Computed values

Tb4C2N [R-3m] | r2SCAN meta-GGA (remark: 4f moments left out) | total magnetic moment per atom 0.0 μB per atom
Be2Si2As3P [No. 5] | PBEsol, with HSE06's band energies | relative contribution of acoustic phonons to the resistivity for conduction electrons, to the nearest 5 per cent 25 % | electron momentum scattering time 140 fs | μ_e (best axis, full e–ph matrix elements) 900 cm²/Vs | magnitude of the Seebeck coefficient at an electron concentration of 10¹⁸ cm⁻³ in that model 360 μV K⁻¹ | DOS effective mass m*_d of electrons with HSE06 band energies 0.49 m0 | product of the electron mobility and the 3/2 power of the relative DOS effective mass 200 cm²/Vs
Rh3Tl2S2 [R-3m] | r2SCAN meta-GGA | rms group velocity of electrons at the Fermi energy 3.24 10⁵ m/s | plasma frequency ω_p along a 2.87 eV | plasma frequency ω_p along b 2.87 eV | plasma energy along the c direction 3.12 eV
calcium orthostannate (Ca2SnO4) [No. 55], temperature: 300, mass of: Sn, mass: 91.2 | Boltzmann equation in PET-MAD, on a structure that the potential relaxed and DFT didn't, with Sn's mass set to 91.2 | coherence fraction κ_C/κ_L at 300 K (MLIP, BTE, one element's mass changed) 3.57 % | MLP-BTE ratio of four-phonon to total scattering for heat-conducting modes at T = 300 K, with the mass of one atomic species altered 4.9 % | mean free path above which phonons carry half of the heat at 300 K (Boltzmann transport equation, machine-learned potential, altered mass for one element) 27.2 nm | a-axis lattice thermal conductivity at 300 K (BTE, machine-learned potential, atomic mass of one element modified) 8.52 W m-1 K-1 | MLIP-based phonon thermal conductivity in the b direction at 300 K from Boltzmann transport theory with one element's mass artificially altered 8.24 W m-1 K-1 | κ_lat,c (300 K, BTE, ML potential, mass substitution on one element) 16.78 W m-1 K-1
SnGa3Cu3Se8 [No. 81], temperature: 300 | r2SCAN meta-GGA | κ_ph ∥ c (300 K, BTE, r2SCAN) 5.10 W m-1 K-1
NdGeSi [No. 74] | r2SCAN meta-GGA | principal plasma energy ratio ħω_p,mid/ħω_p,max 0.78 | solar absorptance of a flat surface 36 % | daylight transmittance at a film thickness of 10 nm 24 % | −ε_1/ε_2 at 800 nm 0.47 | optical reflectance for 800 nm light 68 % | reflectance contrast between polarisations at 800 nm 15 points
silver(I) nitrate (AgNO3) [No. 160] | r2SCANh (remark: without LO-TO splitting) | top zone-centre optical mode 1372 cm-1
BiAc2Te [No. 59] | r2SCAN meta-GGA | total magnetic moment per atom 0.0 μB per atom
Y5BSe4 [No. 87] | r2SCAN meta-GGA | mean atomic volume 23 Å³/atom
ThK5F9 [No. 36] | r2SCAN+rVV10 | mean atomic volume 17 Å³/atom; vs observed: volume 18.11 Å³/atom (diffraction)
Nd3AsSe2 [Immm] | r2SCAN+rVV10, with independent particles | imaginary refractive index k of the film at 193 nm 2.02 | n (film, λ = 193 nm) 2.08 | film thickness required to reach an optical density of 3 at 193 nm 52 nm
Ga2GeTe [No. 122] | r2SCAN+rVV10 | calculated band gap 0.8 eV